DFT results

orthorhombic ordered Ga₀.₅Al₀.₅BN₂ [Amm2, no. 38], biaxial ε_∥ = -1.6%, (001) plane
functional: PET-OMAD-S (machine-learned potential)
mean lattice thermal conductivity at 300 K: 91.82 W/(m K)
mean lattice thermal conductivity at 300 K with a single isotope of each element: 99.09 W/(m K)

cubic ordered Mg₀.₇₅Cd₀.₂₅Te [P4̄3m, no. 215]
functional: r²SCAN
mean lattice thermal conductivity at 300 K: 7.447 W/(m K)
mean lattice thermal conductivity at 300 K with a single isotope of each element: 7.672 W/(m K)

chalcopyrite GaAgSe₂ [I4̄2d, no. 122]
functional: PET-OMAD-S (machine-learned potential)
mean lattice thermal conductivity at 300 K: 1.068 W/(m K)
lattice thermal conductivity across the c axis at 300 K: 1.095 W/(m K)
lattice thermal conductivity along the c axis at 300 K: 1.015 W/(m K)
mean lattice thermal conductivity at 300 K with a single isotope of each element: 1.074 W/(m K)
experimental value: thermal conductivity 1.2 W/(m K) (295 K), thermal conductivity 1.1 W/(m K) (single crystal, in the basal plane), thermal conductivity 1 W/(m K) (single crystal, along c)

wurtzite CdSe [P63mc]
functional: PET-OMAD-S (machine-learned potential)
mean lattice thermal conductivity at 300 K: 7.801 W/(m K)
lattice thermal conductivity across the c axis at 300 K: 7.232 W/(m K)
lattice thermal conductivity along the c axis at 300 K: 8.940 W/(m K)
mean lattice thermal conductivity at 300 K with a single isotope of each element: 8.015 W/(m K)
experimental value: thermal conductivity 0.063 W/(cm K) (300 K), thermal conductivity 6.2 W/(m K) (hexagonal, point group 6mm, single crystal, in the basal plane, 293 K), thermal conductivity 6.9 W/(m K) (hexagonal, single crystal, along c)